Simulation summary

Calculations on SrCaRu2O6 (Imm2) (+2% uniaxial strain along [100]) with GGA-PBEsol yield a density of states within about 0.2 eV of the Fermi level of 0.566 states/eV per atom, a spin polarisation near the Fermi level of -20.75 %, a largest spin moment on one atom of 1.203 μB, an energy relative to the unstrained cell of 2.584 meV/atom and a uniaxial stress, positive in tension of 3.630 GPa.
With r2SCAN+rVV10, we obtain for AlB5N5Sb (Cm) a volume of 13.5 Å³ per atom.
Calculations on θ-TaN (P-6m2) with r²SCAN yield a lowest optical phonon at the zone centre (negative if imaginary) of 530.1 cm⁻¹.
Calculations on MgNi2O3 (P-3m1) (-3% biaxial strain in the (0001) plane) with WC (remark: doubtful) yield a hole mass (harmonic mean over directions) of 1.260 m_e.
With HSE06@PBE, we obtain for MgZnSiO4 (C2/m) (-3% uniaxial strain along [010], other dimensions held) a computed band gap of 5.55 eV.
Calculations on rutile TiO2 (P4_2/mnm) (-2.4% uniaxial strain along [001]) with Buckingham (force field) yield a volume of 10.0 Å³ per atom. In experiments on unstrained TiO2 (P42/mnm), the volume is 10.39 Å³/atom (300 K, diffraction).
With CHGNet 0.3.0 (machine-learned potential), we obtain for hexagonal K3Sb a volume of 43.9 Å³ per atom. In experiments on it, the volume is 42.02 Å³/atom (diffraction).
Calculations on a sheet of ReMoS4 with rSCAN yield a formation energy of -0.69 eV per atom.
With vdW-DF-cx, we obtain for Sc2Cl3Br3 (R3) a hole mass (harmonic mean over directions) of 1.062 m_e.
With GGA-PBE, we obtain for HfSi (Pnma) (on the lattice of PtSi) a density of states within about 0.4 eV of the Fermi level of 0.330 states/eV per atom.
Calculations on Sr2MnFeO6 (P4/mmm) with GGA-PBEsol yield a density of states within about 0.2 eV of the Fermi level of 0.275 states/eV per atom, a spin polarisation near the Fermi level of 32.24 %, a shear modulus (Hill average) of 106.8 GPa, a Young's modulus (Hill average) of 264.4 GPa, an elastic constant C11 of 301.1 GPa and an elastic constant C12 of 100.7 GPa.
With GGA-PBEsol, we obtain for LiBaH3 (Pm-3m) a volume of 12.2 Å³ per atom.
Calculations on ZrPtSe4 (P2/c) (+0.5% biaxial strain in the (100) plane) with PBE+D3(BJ) yield a computed band gap of 0.28 eV.
Calculations on LaCu2 (P6/mmm) with GGA-PBEsol yield a density of states within about 0.2 eV of the Fermi level of 0.606 states/eV per atom and a mean Fermi velocity of 5.443 10⁵ m/s.
With PET-MAD-S 1.6 (machine-learned potential), we obtain for A15 Mo3Ga (-1% biaxial strain in the (001) plane) a volume of 14.9 Å³ per atom. When unstrained Mo3Ga (Pm-3n) is measured, the volume is 15.06 Å³/atom (65 K, diffraction).
With GGA-PBEsol, we obtain for SrInAl2As (P3m1) a volume of 25.2 Å³ per atom.
With GGA-PBEsol, we obtain for Mo2F5 (C2/c) a volume of 12.2 Å³ per atom.
With r²SCAN, we obtain for wurtzite BN (-2.25% biaxial strain in the (0001) plane) an energy relative to the unstrained cell of 22.31 meV/atom and a mean in-plane stress, positive in tension of -27.55 GPa.
Calculations on romarchite (SnO) (-2.4% biaxial strain in the (001) plane) with WC yield a computed band gap of 0.00 eV. Experiment gives unstrained SnO (P4/nmm) a band gap of 0.7 eV (indirect, optical absorption).
Calculations on KCrF3 (Pm-3m) with GGA-PBEsol yield a net magnetic moment of 0.80 μB per atom.
With HSE06@PBE, we obtain for 8H-SiC (+1% uniaxial strain along [1-100]) a computed smallest direct gap of 3.851 eV. When unstrained SiC (cubic, F-43m) is measured, the smallest direct gap is 6.0 eV (300 K).
Calculations on VCr3B3C (Amm2) (+0.8% biaxial strain in the (001) plane) with GGA-PBEsol yield a longest distance from V to its first shell of neighbours of 2.265 Å and a strain normal to the (001) plane of -0.477 %.
With GGA-PBE, we obtain for MnFe2Ni9 (P-3m1) (remark: doubtful: it includes the strain energy of another functional's geometry) a formation energy of -0.09 eV per atom.
With GGA-PBEsol, we obtain for a sheet of SbNbC2 (-2.4% uniaxial strain in its plane, at right angles to a shortest lattice vector) a mean electron effective mass of 0.25 electron masses.
With BLYP, we obtain for a sheet of WVTe4 (on the lattice of WMoTe4) a net magnetic moment of 0.09 μB per atom.
With PBE+U, we obtain for EuMn4P12 (Im-3) a volume of 14.9 Å³ per atom.
Calculations on theta-Al2O3 (C2/m) (+0.8% uniaxial strain along [010]) with LDA yield a volume of 9.3 Å³ per atom. In experiments on unstrained Al2O3 (C2/m), the volume is 9.37 Å³/atom (diffraction).
Calculations on tetragonal BaTiO3 (P4mm) with SevenNet-l3i5 (machine-learned potential) yield a volume of 13.5 Å³ per atom. Measurements on it find a volume of 12.85 Å³/atom (diffraction).
Calculations on TaTiSiGe (Pm) with SevenNet-0 (machine-learned potential) yield a lowest optical phonon at the zone centre (negative if imaginary) of 74.01 cm⁻¹.
Calculations on Ag3SI (R3) with r²SCAN yield a lowest optical phonon at the zone centre (negative if imaginary) of 34.42 cm⁻¹.
With GGA-PBE, we obtain for Rh4Ti3Al (Im-3m) a density of states within about 0.2 eV of the Fermi level of 1.250 states/eV per atom.
With GGA-PBEsol, we obtain for RuO2 (P42/mnm) (at 3 GPa) a density of states within about 0.2 eV of the Fermi level of 0.551 states/eV per atom.